formula  symmetry  method  mean atomic volume [Å^3/atom]  lab value
CuFeNiCo  #25  GGA-PBEsol  11  -
LaSb  #194  SCAN+rVV10  43  LaSb (Fm-3m): volume 33.93 Å³/atom (diffraction)
CeHI2  #160  r²SCAN+D3(BJ)  29  -
GaPu  #139  GGA-PBEsol  20  -